Within r2SCAN+rVV10, lead lutetium sulfide (PbLu2S4) (space group Fd-3m, no. 227) is found to have a mean atomic volume of 26.6 Å^3/atom. Ba23HgSb8B8O24 (space group P3m1, no. 156) was studied in r²SCAN, where its mean atomic volume equals 24.7 Å^3/atom. YCuWO6 (space group Pna21) was studied in r2SCAN+U, where its mean atomic volume equals 11.4 Å^3/atom. Co5Ni7ZnSi12 (space group Pmm2) was studied in r²SCAN, where its mean atomic volume equals 12.0 Å^3/atom. Within r2SCAN+U, MoTeO6 (space group P21/c, no. 14) is found to have a mean atomic volume of 12.1 Å^3/atom. Within optB86b-vdW, antifluorite Li2Te (space group Fm-3m) is found to have a mean atomic volume of 22.8 Å^3/atom. Experimentally, it has a volume of 22.93 Å³/atom (diffraction). molybdenum rhenium osmium arsenide (MoRe16OsAs42) (space group Cm, no. 8) was studied in rev-vdW-DF2, where its mean atomic volume equals 17.2 Å^3/atom. Within r2SCAN+rVV10, lithium barium aluminum nitride (LiBaAl3N4) (space group I41/a, no. 88) is found to have a mean atomic volume of 12.0 Å^3/atom. GdSb12As11Te36 (space group Cm) was studied in r2SCAN+rVV10, where its mean atomic volume equals 31.5 Å^3/atom. rubidium yttrium hafnium oxide (RbY3Hf2O9) (space group P21/m, no. 11) was studied in GGA-PBEsol, where its mean atomic volume equals 13.9 Å^3/atom. lanthanum tantalum vanadium oxide (La4Ta11VO36) (space group P1, no. 1) was studied in r²SCAN, where its mean atomic volume equals 12.1 Å^3/atom. Within r²SCAN, the Mn-Ni-Al compound MnNi3Al4 (space group R-3m, no. 166) is found to have a mean atomic volume of 12.3 Å^3/atom. Within r²SCAN, Mn3FeCo4Sb2 (space group I4/mmm) is found to have a mean atomic volume of 14.7 Å^3/atom. Within r2SCAN+rVV10, rubidium iodide (RbI) (space group Cmcm, no. 63) is found to have a mean atomic volume of 44.6 Å^3/atom. When RbI (Fm-3m) is measured, the volume is 49.47 Å³/atom (diffraction). W8HgCu6CaO32 (space group C2, no. 5) was studied in r2SCAN+U, where its mean atomic volume equals 11.4 Å^3/atom. CsGe2Ta8Te8 (space group C222, no. 21) (no spin) was studied in r2SCAN+rVV10, where its mean atomic volume equals 27.7 Å^3/atom. Within r²SCAN, scandium hafnium titanium nitride (Sc2Hf5Ti2N10) (space group Cmcm, no. 63) is found to have a mean atomic volume of 11.2 Å^3/atom. MoO3 (space group P212121) was studied in r²SCAN, where its mean atomic volume equals 15.1 Å^3/atom. When MoO3 (Pnma) is measured, the volume is 12.68 Å³/atom (diffraction). In9KAs8Te2 (space group I-4m2, no. 119) was studied in r2SCAN+rVV10, where its mean atomic volume equals 29.6 Å^3/atom. MoTa2Ti2ZrO14 (space group P21/m, no. 11) was studied in r2SCAN+rVV10, where its mean atomic volume equals 12.8 Å^3/atom. Within r2SCANh, Be6Zn6CuTlS14 (space group R3, no. 146) is found to have a mean atomic volume of 17.6 Å^3/atom. titanium niobium cobalt germanide (TiNb3Co4Ge4) (space group P-43m, no. 215) was studied in r²SCAN, where its mean atomic volume equals 15.1 Å^3/atom. Within r²SCAN, barium cerium bismuth oxide (Ba2CeBiO6) (space group P-1, no. 2) is found to have a mean atomic volume of 16.9 Å^3/atom. Within r²SCAN, lithium hafnium nitride (Li3Hf9N11) (space group P-3m1, no. 164) is found to have a mean atomic volume of 11.5 Å^3/atom. HfGe2MoTe3O2F16 (space group C2, no. 5) was studied in r2SCAN+rVV10, where its mean atomic volume equals 15.3 Å^3/atom. cesium yttrium silver selenide (CsY2AgSe4) (space group Cmcm, no. 63) was studied in r2SCAN+rVV10, where its mean atomic volume equals 28.2 Å^3/atom. Within r2SCAN+rVV10, Cd27Te19Se8 (space group F-43m, no. 216) is found to have a mean atomic volume of 32.8 Å^3/atom. SrCe2O2 (space group I4/mmm) was studied in r²SCAN, where its mean atomic volume equals 31.7 Å^3/atom. Within r2SCAN+rVV10, AlGaBe2SbAsTe2 (space group P21, no. 4) is found to have a mean atomic volume of 24.0 Å^3/atom. ZnBeS2 (space group Pmc21) was studied in r²SCAN, where its mean atomic volume equals 16.9 Å^3/atom. Mg3ZnSe4 (space group I-42m) was studied in r2SCAN+rVV10, where its mean atomic volume equals 25.1 Å^3/atom. Within HSE06, CuTaN2 (space group Pna21) is found to have a mean atomic volume of 12.8 Å^3/atom. Experiment gives CuTaN2 (R-3m) a volume of 12.38 Å³/atom (293 K, diffraction).